Calculated properties

compound & space group & case & method & remark & result & experimental value \\
\hline
fluorite-type nickel disilicide & - & at a pressure of 1.5 GPa & PBE & - & lowest ω_opt(Γ) (< 0 if imaginary) 302.9 cm^-1 & - \\
Si3GeSn2 & No. 44 & under uniaxial strain of +1.6% in the [001] direction & PBEsol & - & density of electronic states g(E) within roughly 0.2 eV on either side of the Fermi level 0.120 states/eV per atom; strain energy 1.555 meV per atom; uniaxial tensile stress (negative in compression) 1.189 GPa & - \\
CoNi4Si10 & Immm & +1.2% biaxial strain in the (001) plane & LDA & - & density of electronic states g(E) within roughly 0.4 eV on either side of the Fermi level 0.232 states/eV per atom & - \\
CuZr & Cm & - & EAM (force field) & doubtful: it relaxed to a cell whose proportions differ from the given one's by over 8% & mean atomic volume 18 Å³/atom & - \\
InKClBr & No. 99 & keeping the TlInClBr lattice & GW (G₀W₀@PBE) & - & calculated Eg^dir 4.275 eV & - \\
TaNb4N5 & P-6m2 & -1.2% biaxial strain in the (11-20) plane & PBEsol & - & density of electronic states g(E) within roughly 0.2 eV on either side of the Fermi level 0.103 states/eV per atom; strain energy 7.554 meV per atom; avg. in-plane stress (+ = tension) -9.406 GPa & - \\
Cd2SSe & No. 166 & ε_biax = +0.8% in the (0001) plane & PET-OMat-S (machine-learned potential) & - & mean atomic volume 22 Å³/atom & - \\
AgLi3C2O6 & No. 12 & at a pressure of 12 GPa & HSE06@PBE & - & calculated electronic band gap 4.2 eV & - \\
Mg2AuAgZn2 & P-6m2 & - & PBEsol & - & density of electronic states g(E) within roughly 0.2 eV on either side of the Fermi level 0.281 states/eV per atom & - \\
VTiPb2S6 & No. 25 & ε_biax = +1.6% in the (001) plane & PBEsol & - & D(EF) 0.285 states/eV per atom; spin polarisation in the vicinity of the Fermi level 83.29 %; largest single-site spin moment (m_max) 0.954 μB & - \\
Heusler AlRu2Nb & - & - & LAK & - & mean atomic volume 15 Å³/atom & volume 14.43 Å³/atom (diffraction) \\
SnZrS4 & - & 2D slab, uniaxially strained in-plane by +2%, normal to a shortest lattice vector & PBE & without LO-TO splitting & top zone-centre optical mode 332 cm^-1 & - \\
PbBa2GeF12 & No. 12 & under uniaxial strain of -1.5% in the [010] direction & PBEsol & - & mh* (harmonic average over directions) 3.247 m₀; strain energy 0.843 meV per atom; uniaxial tensile stress (negative in compression) -0.918 GPa & - \\
SnZrSr2O6 & No. 25 & - & MACE-MPA-0 (machine-learned potential) & - & lowest ω_opt(Γ) (< 0 if imaginary) 10.30 cm^-1 & - \\
Re2Mg2O7 & No. 227 & - & PET-OMat-S (machine-learned potential) & - & polycrystalline P-wave velocity 5.988 km/s; speed of sound (shear waves, polycrystal) 3.204 km/s; ΘD (elastic) 468.0 K & - \\
W2RuFe3 & Ama2 & +1% biaxial strain in the (010) plane, other dimensions held & PBEsol & doubtful & magnetic moment per atom 0.4 μB per atom & - \\
ZnSn3O4 & No. 42 & - & LDA & - & enthalpy of formation -1.4 eV per atom & - \\
Zr2SnBaO6 & No. 123 & at a pressure of 4 GPa & PBEsol & - & a 4.131 angstrom; lattice parameter c 8.255 angstrom; mass per unit volume 6.301 g/cm3; nearest-neighbor distance averaged over all atoms 2.229 angstrom; shortest Ba nearest-neighbour distance 2.921 angstrom; largest Ba–ligand distance in the first coordination shell 2.933 angstrom & - \\
SnBi2CoO6 & No. 146 & - & PBEsol & - & magnetic moment per atom 0.3 μB per atom & - \\
AlInO3 & No. 221 & - & LAK & - & density of electronic states g(E) within roughly 0.2 eV on either side of the Fermi level 0.142 states/eV per atom & - \\
GeSn2 & No. 164 & at a pressure of 1.5 GPa & PBE & - & density of electronic states g(E) within roughly 0.2 eV on either side of the Fermi level 0.094 states/eV per atom & - \\
HfTi3CrN5 & No. 107 & - & PET-OMat-S (machine-learned potential) & - & B0 251 GPa & - \\
Nb2TiHfSi4 & No. 6 & ε_biax = -0.75% in the (100) plane & r2SCAN & - & density of electronic states g(E) within roughly 0.2 eV on either side of the Fermi level 0.446 states/eV per atom; strain energy 2.069 meV per atom; avg. in-plane stress (+ = tension) -2.677 GPa & - \\
TiZrHf2O8 & No. 82 & ε_biax = -2.4% in the (100) plane & r²SCAN+D3(BJ) & doubtful & conduction-band effective mass 2.80 m₀ & - \\
W3TaS4Se4 & P3m1 & -0.8% biaxial strain in the (0001) plane & PBE+D3(BJ) & - & a 3.226 angstrom; lattice parameter c 24.88 angstrom; mass per unit volume 8.715 g/cm3; nearest-neighbor distance averaged over all atoms 2.471 angstrom; shortest S nearest-neighbour distance 2.413 angstrom; largest S–ligand distance in the first coordination shell 2.436 angstrom & - \\
anatase titanium(IV) oxide & No. 141 & ε_biax = +1% in the (110) plane & PBEsol & - & conduction-band effective mass 0.57 m₀ & unstrained TiO2 (anatase, I41/amd): electron mass 1 m_e (smallest effective mass, slightly oxygen-deficient) \\
ScPb2NbO6 & Pmm2 & -1.6% uniaxial strain along [010] & r2SCAN & - & mh* (harmonic average over directions) 0.580 m₀; strain energy 1.920 meV per atom; uniaxial tensile stress (negative in compression) -2.634 GPa & - \\
PrLa3Co8P8 & P4/mmm & - & PBE & - & mean atomic volume 16 Å³/atom & - \\
ReNiCa3Se7 & No. 107 & at a pressure of 1.5 GPa & PBEsol & - & density of electronic states g(E) within roughly 0.4 eV on either side of the Fermi level 0.546 states/eV per atom & - \\
NaK5Se3 & No. 189 & - & PBE & - & mass per unit volume 2.228 g/cm3; nearest-neighbor distance averaged over all atoms 3.098 angstrom; a 9.012 angstrom; lattice parameter c 4.825 angstrom; average K-site bond length (first coordination sphere) 3.468 angstrom & - \\
AlHf2C MAX phase & No. 194 & - & PBEsol & - & lowest ω_opt(Γ) (< 0 if imaginary) 52.77 cm^-1 & - \\
TiSn3S4Se4 & Cm & -3% uniaxial strain along [100] & r2SCAN & - & mean atomic volume 24 Å³/atom & - \\